Calculated properties

## MoSn2S6 (R-3)
LDA results
formation energy from the elements: -0.56 eV atom⁻¹

## WCoSi (Pnma)
PET-OMat-S (machine-learned potential) results
formation energy from the elements: -0.41 eV atom⁻¹

## Al5GaP2As4 (Cm)
PET-OMat-S (machine-learned potential) results
formation energy from the elements: -0.50 eV atom⁻¹

## Ti2CN (Cmmm)
PET-OMAD-S (machine-learned potential) results
formation energy from the elements: -1.50 eV atom⁻¹

## In2Sc5N7 (C2/m)
TPSS results
remark: doubtful: it includes the strain energy of another functional's geometry
formation energy from the elements: -1.35 eV atom⁻¹

## Ga5Al3N3Sb5 (P3m1)
PBE+D2 results
remark: doubtful: it includes the strain energy of another functional's geometry
formation energy from the elements: 0.07 eV atom⁻¹

## Pt6CoIrSi8 (Cm)
PET-OMat-S (machine-learned potential) results
formation energy from the elements: -0.67 eV atom⁻¹

## HfWTe8 (P422)
RPBE results
formation energy from the elements: -0.18 eV atom⁻¹

## ScNbN2O (Cmmm)
revPBE results
remark: doubtful: it includes the strain energy of another functional's geometry
formation energy from the elements: -1.70 eV atom⁻¹

## Pt6NiIrSi8 (Cm)
PBEsol results
formation energy from the elements: -0.74 eV atom⁻¹

## Sn2GeSiO8 (C2)
PBEsol results
remark: doubtful: it includes the strain energy of another functional's geometry
formation energy from the elements: -1.77 eV atom⁻¹

## Ge2SnSiO8 (Pmmm)
PBE+D3 results
formation energy from the elements: -1.73 eV atom⁻¹

## InGaP2 (Pmc21)
PET-OMat-S (machine-learned potential) results
formation energy from the elements: -0.31 eV atom⁻¹

## ZrTiS6 (Pm), ultrathin sheet, 1 layer
PET-OMat-S+D3(BJ) (machine-learned potential) results
formation energy from the elements: -1.19 eV atom⁻¹

## ScInN2 (Pmmn)
LDA results
formation energy from the elements: -1.15 eV atom⁻¹

## W2MoS5Se (Cm), sheet, 1 layer
MACE-MPA-0+D3(BJ) (machine-learned potential) results
formation energy from the elements: -0.81 eV atom⁻¹

## SnGe5N8 (I-4)
MACE-MPA-0 (machine-learned potential) results
formation energy from the elements: 0.03 eV atom⁻¹

## CsCl-type ScRu
PBE results
formation energy from the elements: -0.51 eV atom⁻¹
expt.: formation enthalpy = -89 kJ/mol, or -0.4612 eV/atom (powder, direct synthesis calorimetry)

## manganous ferrite (MnFe2O4) (Fd-3m)
PBE results
remark: doubtful: it includes the strain energy of another functional's geometry
formation energy from the elements: -1.38 eV atom⁻¹
expt.: formation enthalpy = -1228.8 kJ/mol (cubic, 298 K)

## Ti3NiSi4 (Pm)
PBEsol results
formation energy from the elements: -0.63 eV atom⁻¹

## Na3LiBr4 (P-43m)
PET-OMat-S (machine-learned potential) results
formation energy from the elements: -1.64 eV atom⁻¹

## CoAuSi2 (Pmn21)
vdW-DF-cx results
remark: doubtful: it includes the strain energy of another functional's geometry
formation energy from the elements: -0.13 eV atom⁻¹

## Y3InGa2N6 (Cm)
PBEsol results
formation energy from the elements: -0.86 eV atom⁻¹

## SnSi3C4 (P3m1)
PET-OMAD-S (machine-learned potential) results
formation energy from the elements: 0.11 eV atom⁻¹

## orthorhombic magnesium germanium nitride (Pna21)
MACE-MPA-0+D3(BJ) (machine-learned potential) results
formation energy from the elements: -0.75 eV atom⁻¹

## In3GaSe4 (Cm), sheet, 1 layer
PBEsol+D3(BJ) results
remark: doubtful: it includes the strain energy of another functional's geometry
formation energy from the elements: -0.34 eV atom⁻¹

## Cu7AuAg4Sn4 (P-43m)
r2SCAN results
formation energy from the elements: 0.09 eV atom⁻¹

## Pt2SiGe (Pmc21)
PBE results
formation energy from the elements: -0.55 eV atom⁻¹

## NbNO (I41md)
SevenNet-l3i5 (machine-learned potential) results
formation energy from the elements: -1.58 eV atom⁻¹

## HfMoZrTiO8 (P2)
LDA results
remark: doubtful: it includes the strain energy of another functional's geometry
formation energy from the elements: -3.29 eV atom⁻¹

## CoNi2PdSi8 (Pmm2)
LDA results
remark: doubtful: it includes the strain energy of another functional's geometry
formation energy from the elements: -0.46 eV atom⁻¹

## CdZn3S3O (Amm2)
PBEsol results
formation energy from the elements: -0.77 eV atom⁻¹